First-principles data

Task: estimate the rev-vdW-DF2 result for orthorhombic silicon diselenide (Ibam) ((001) plane strained biaxially by +1.5%).
Answer: cell volume per atom 28.4 A^3/atom
Experiment gives unstrained SiSe2 (Ibam) a volume of 28.25 Å³/atom (diffraction).

Q: What does WC give for La5AlO9 (R3)?
A: The cell volume per atom is 15.6 A^3/atom.

Task: estimate the r2SCAN result for K5AgS3 (P-62m).
Answer: cell volume per atom 32.7 A^3/atom

Q: What does MACE-MPA-0 (machine-learned potential) give for Hf2NbO6 (P-3m1)?
A: The cell volume per atom is 10.8 A^3/atom.

Q: What does PBEsol give for YAl2N3 (Cmc21) (+1% [010] uniaxial strain)?
A: The cell volume per atom is 12.4 A^3/atom.

Task: estimate the LDA result for ordered W0.5Mo0.5S2 (P-6m2) ((0001) plane strained biaxially by -1.5%).
Answer: cell volume per atom 16.6 A^3/atom

Q: What does PBE+D3(BJ) give for Sn3SSe5 (R3) ((0001) plane strained biaxially by +0.75%)?
A: The cell volume per atom is 25.2 A^3/atom.

Q: What does PBEsol+U give for Pb2SnTiO6 (Fm-3m) ((001) plane strained biaxially by -1.5%)?
A: The cell volume per atom is 12.6 A^3/atom.

Task: estimate the PBE result for Ru2Co3Cu5 (P-6m2) ((10-10) plane strained biaxially by +1%).
Answer: cell volume per atom 12.3 A^3/atom

Task: estimate the PET-OMAD-S (machine-learned potential) result for Ta3VO10 (Amm2) ((001) plane strained biaxially by +0.8%).
Answer: cell volume per atom 16.5 A^3/atom

Q: What does ADP (force field) give for Cr (chromium) (Fm-3m)?
A: The cell volume per atom is 13.4 A^3/atom.
Experimentally, Cr (Fm-3m) has a volume of 12.46 Å³/atom (diffraction).

Task: estimate the r2SCAN result for hcp zinc (P63/mmc).
Answer: cell volume per atom 14.2 A^3/atom
Experiment gives it a volume of 15.21 Å³/atom (diffraction).